La5AsS5 (C2/m) / r²SCAN+rVV10 / wavelength of the dip in R(λ) 410 nm / reflectance at the dip minimum 18 %
AgAuTe2Se2 (P2/c) / r²SCAN+rVV10 / shear modulus μ 19.0 GPa / elastic modulus (E) 49.3 GPa / Poisson ratio (ν) 0.30 / density 7.71 g/cm³ / hydrostatic bulk modulus 38.2 GPa / universal elastic anisotropy index 1.0
Rb(NH3)2Te (C2/c) / HSE / theoretical band-gap energy 0.00 eV
Y6CN2S2 (C2/m) / r²SCAN (remark: metallic, and in good metals electrons carry most of the heat) / Pugh's ductility index (B/G) 1.48 / longitudinal sound velocity 6.30 km/s / transverse acoustic velocity 3.75 km/s / vm 4.15 km/s / Debye temperature 463 K / minimum lattice thermal conductivity κ_min 1.1 W/m·K
ScPd5Te (P4/mmm) / r²SCAN / average interband ε₂ between 800 and 2500 nm 37
FrLuSe2 (R-3m) / r²SCAN+rVV10 / EFG tensor eigenvalue Vzz for Fr -42.0 ×10²¹ V/m² / η of the EFG at Fr 0.00 / EFG tensor eigenvalue Vzz for Lu 3.19 ×10²¹ V/m² / η of the EFG at Lu 0.00 / magnitude of the Lu quadrupole coupling constant 269 MHz / Lu NQR frequency ν_NQR (highest line) 57.6 MHz
Co2Rh2IrPt2 (C2/m) / r²SCAN / resistivity–mean free path product along the worst axis 11.5 ×10⁻¹⁶ Ω m² / transport spin polarization -23 %
Gd2YCuAl3Si2 (Amm2) / r²SCAN / EFG tensor eigenvalue Vzz for Gd 5.99 ×10²¹ V/m² / η of the EFG at Gd 0.35 / magnitude of the Gd quadrupole coupling constant 184 MHz / Gd NQR frequency ν_NQR (highest line) 93.9 MHz / EFG tensor eigenvalue Vzz for Y 2.71 ×10²¹ V/m² / η of the EFG at Y 0.56
CuPt-ordered GaAlAs2 (R3m) / r²SCAN / stiffness matrix element C11 144 GPa / stiffness matrix element C12 43.9 GPa / stiffness matrix element C13 34.6 GPa / stiffness matrix element C33 153 GPa / stiffness matrix element C44 40.8 GPa / stiffness matrix element C14 -12.6 GPa
rock-salt VC (Fm-3m) / r²SCAN / absorption cross section per particle volume (C_abs/V) for a small sphere immersed in water, 400 to 700 nm 12 μm²/μm³ / absorption cross section per particle volume (C_abs/V) for a small sphere immersed in water, 700 to 1350 nm 6.6 μm²/μm³
Cr4P3 (C2/m) / r²SCAN / chromium 3d occupation number per atom 5.1 / EF-referenced center of mass of the occupied Cr 3d partial DOS -2.54 eV / phosphorus 3p occupation number per atom 3.8 / EF-referenced center of mass of the occupied P 3p partial DOS -4.37 eV
CaCu2 (P6/mmm) / r²SCAN / volume per atom 19.3 Å³ per atom
TlZrS2F (P21/m) / r²SCAN / mean Bader atomic volume of thallium 29.8 Å3 / mean Bader atomic volume of zirconium 12.0 Å3 / mean Bader atomic volume of sulfur 29.8 Å3 / mean Bader atomic volume of fluorine 16.8 Å3
C12H12CuN4O4 (C2/c) / r²SCAN+rVV10 / mean Bader atomic volume of copper 9.6 Å3 / mean Bader atomic volume of carbon 9.4 Å3 / mean Bader atomic volume of oxygen 14.9 Å3 / mean Bader atomic volume of nitrogen 14.6 Å3 / mean Bader atomic volume of hydrogen 5.2 Å3
Tl2SrNpSe4 (P2/m) / r²SCAN+rVV10 / hull distance 26 meV per atom / crystal binding energy relative to isolated atoms 4.17 eV per atom / density 7.15 g/cm³ / formation energy with SOC -1.332 eV per atom
C16H8F8I4S2 (P-1) / r²SCAN+rVV10 / m*_DOS (electrons) 1.6 m_0 / effective conduction band density of states (300 K) 5.3e+19 cm^-3 / energy difference between the first and second conduction bands 0.11 eV / hole eff. mass 3.3 m_0 / density of states effective mass of holes 5.7 m_0 / effective density of states in the valence band at 300 K 3.4e+20 cm^-3
ordered Rb1.5Na0.5MnO4 (P-3m1) / r²SCAN+U / hull distance 14 meV per atom / density 3.64 g/cm³
NaCaIrH6 (F-43m) / r²SCAN + SOC / valence-band split-off energy 0.58 eV / SOC-induced valence-band spin splitting 42 meV / conduction-band spin splitting 0.00 meV / k-linear conduction-band spin-splitting coefficient 0.15 eV Å
C24H38Si2 (P-1) / r²SCAN+rVV10 / mean Bader charge on silicon atoms 2.89 e / mean Bader charge on carbon atoms -0.27 e / mean Bader charge on hydrogen atoms 0.02 e
W6Mo (R-3) / r²SCAN / bulk modulus B 313 GPa
SrMgPd2Si2 (P-3m1) / r²SCAN (remark: metallic, and in good metals electrons carry most of the heat) / Pugh's ductility index (B/G) 1.97 / longitudinal sound velocity 5.05 km/s / transverse acoustic velocity 2.78 km/s / vm 3.09 km/s / Debye temperature 343 K / minimum lattice thermal conductivity κ_min 0.82 W/m·K
TiFe4Pd (F-43m) / r²SCAN / mean Bader atomic volume of titanium 10.4 Å3 / mean Bader atomic volume of iron 12.6 Å3 / mean Bader atomic volume of palladium 18.3 Å3
Sr3BiGaO6 (P21/c) / r²SCAN / nearest-neighbour Ga–O distance 1.90 Å / nearest-neighbour Bi–O distance 2.08 Å / nearest-neighbour Sr–O distance 2.37 Å
ordered Ta0.5Nb0.5W0.5Mo0.5 (P4mm) / r²SCAN (remark: metallic, and in good metals electrons carry most of the heat) / electron thermal conductivity ke at 300 K (WF law) 150 W/m·K / Pugh's ductility index (B/G) 3.02 / longitudinal sound velocity 5.04 km/s / transverse acoustic velocity 2.42 km/s / vm 2.72 km/s / Debye temperature 316 K / minimum lattice thermal conductivity κ_min 0.84 W/m·K
KPbPuCl6 (P42nm) / r²SCAN+U / potassium 3p occupation number per atom 6.0 / centroid of the occupied K 3p PDOS (E_VBM = 0) -12.40 eV / lead 6s occupation number per atom 2.0 / centroid of the occupied Pb 6s PDOS (E_VBM = 0) -6.76 eV / lead 6p occupation number per atom 1.1 / plutonium 6d occupation number per atom 1.7
NbWSi (Pnma) / r²SCAN / unscreened plasma frequency 4.01 eV / √⟨v_F²⟩ 4.09 ×10⁵ m/s / bulk resistivity × electron mean free path 13.5 ×10⁻¹⁶ Ω m² / minimum unscreened plasma frequency 3.51 eV / maximum plasma frequency 4.73 eV / resistivity–mean free path product along the best axis 10.2 ×10⁻¹⁶ Ω m²
Ir2PdGa3 (P4/mmm) / r²SCAN / volume per atom 14.1 Å³ per atom
caesium bismuth bromide perovskite / r²SCAN+rVV10 / shear modulus μ 8.2 GPa / elastic modulus (E) 21.0 GPa / Poisson ratio (ν) 0.28 / density 4.82 g/cm³ / hydrostatic bulk modulus 15.8 GPa / universal elastic anisotropy index 0.00; vs observed: density = 4.65 g/cm³, bulk modulus = 12.3 GPa (powder)
Y12Co5Ge (Immm) / r²SCAN / Co–Co nearest-neighbor distance 2.16 Å / nearest-neighbour Y–Co distance 2.76 Å / nearest-neighbour Y–Ge distance 3.33 Å
BaCaIn2Sn2 (P-3m1) / r²SCAN / tin 5s occupation number per atom 1.4 / EF-referenced center of mass of the occupied Sn 5s partial DOS -7.56 eV / tin 5p occupation number per atom 3.2 / EF-referenced center of mass of the occupied Sn 5p partial DOS -2.40 eV
Ba2NiSbN (P4/mmm) / HSE / theoretical electronic band gap Eg with SOC included 0.00 eV
CaNbIr (P4/nmm) / r²SCAN / Fermi-level DOS projected onto Ca 3d orbitals (per eV per Ca atom) 0.40 / Fermi-level DOS projected onto Nb 4d orbitals (per eV per Nb atom) 0.85 / Fermi-level DOS projected onto Ir 5d orbitals (per eV per Ir atom) 0.26